Simulation summary

When CdMn3Te4 (space group P-43m) is calculated with r2SCAN+rVV10, the shear modulus is 12 GPa and the Young's modulus of elasticity is 33 GPa. When Cd3I5 (space group C2/m) is calculated with r2SCAN+rVV10, the shear modulus is 7 GPa and the Young's modulus of elasticity is 19 GPa. When the lanthanum platinum selenide La2PtSe2 (space group Pnma, No. 62) is calculated with HSE06, the calculated min. direct gap is 1.34 eV and the calculated energy gap including spin-orbit interaction is 0.82 eV. We ran r2SCAN on the cesium tin germanide CsSn2Ge3 (space group C2/m, No. 12) and found that its bulk modulus B is 39 GPa. When AlSiCN (space group Pca21, No. 29) is calculated with r2SCAN, the density is 3.24 g/cc, the E_hull (compound itself excluded from the hull) is 25 meV atom⁻¹ and the E_coh is 6.11 eV atom⁻¹. When TaSc4C4Br (space group P63/mmc, No. 194) is calculated with r2SCAN, the average surface energy of the equilibrium crystal shape is 0.83 J/m², the fraction of the Wulff shape covered by the predominant {hkl} family is 70 %, the equilibrium morphology flatness is 4.86, the elongation of the equilibrium crystal shape is 1, the sphericity Ψ of the equilibrium particle shape is 0.63 and the formation energy ΔEf for a 5 nm crystallite is -0.790 eV atom⁻¹. When CsNaSc2Ir10Ge4 (space group P4/mmm) is calculated with r2SCAN, the average surface energy of the equilibrium crystal shape is 0.72 J/m², the fraction of the Wulff shape covered by the predominant {hkl} family is 69 %, the equilibrium morphology flatness is 4.32, the elongation of the equilibrium crystal shape is 1, the sphericity Ψ of the equilibrium particle shape is 0.66 and the formation energy ΔEf for a 5 nm crystallite is -0.273 eV atom⁻¹. When the NiPSe(001) surface (space group Pbca, No. 61) is calculated with r2SCAN, the WF is 4.90 eV. We ran r2SCAN+rVV10 on the cesium cadmium sulfide Cs2Cd3S4 (space group P42/mcm, No. 132) and found that its density is 4.68 g/cc and its E_coh is 3.01 eV atom⁻¹. We ran the study of a defect (r2SCAN, against HSE06's band edges, with one trapped carrier's self-interaction removed) on sodium substituting for cadmium in cadmium zinc oxide Cd2ZnO3 (space group Imm2, No. 44) and found that its defect formation energy E_f (EF at midgap, most favorable chemical potentials) is 1.18 eV. When MnO (space group I-4m2) is calculated with r2SCAN, the bulk modulus B is 120 GPa. Measurements on MnO (Fm-3m) find a bulk modulus of 144 GPa (powder, high-pressure X-ray diffraction). When Mg2GeTe4 (space group Pnma, No. 62) is calculated with r2SCAN+rVV10, the shear modulus is 19 GPa and the Young's modulus of elasticity is 48 GPa.